Calculated properties

hybrid DFT (HSE06) gives K2GeCl6 (space group I4/m) (+1.5% shear strain between [100] and [001]) a theoretical band gap of 3.34 eV.

r2SCAN+D3(BJ) gives HfPbSe3Te (space group P3m1) (biaxially strained by +2.4% in the (0001) plane, cell otherwise fixed) a lowest optical phonon at the zone centre (negative if imaginary) of 15.63 cm⁻¹.

DFT (PBEsol) predicts that CaCdCu4O6 (space group Pmm2) has a formation energy of -1.06 eV/atom.

MS1 predicts that NbZr3CN3 (space group Pmm2) (remark: doubtful: the k-mesh, or the interpolation on it, may be too coarse) has a density of states within about 0.2 eV of the Fermi level of 0.324 states/eV per atom.

PET-OMat-S (machine-learned potential) gives Ru2CuAl9 (space group P-3m1) a shear modulus (Hill average) of 55.90 GPa, a Young's modulus (Hill average) of 146.0 GPa, an elastic constant C11 of 213.0 GPa, an elastic constant C12 of 93.75 GPa, an elastic constant C13 of 87.20 GPa and an elastic constant C33 of 171.6 GPa.

DFT (r2SCAN) gives cadmium cyanamide (space group R-3m) a volume of 13.3 Å³/atom. When CdCN2 (R-3m) is measured, the volume is 13.10 Å³/atom (diffraction).

DFT (r2SCAN) gives silver lanthanum molybdate (space group I-4) (remark: without LO-TO splitting) a highest zone-center phonon frequency of 893 cm-1.

PET-MAD-S 1.6 (machine-learned potential) gives InBiO3 (space group R-3) (at 2 GPa) a volume of 14.0 Å³/atom. Experiment gives InBiO3 (Pna21) at ambient pressure a volume of 13.99 Å³/atom (diffraction).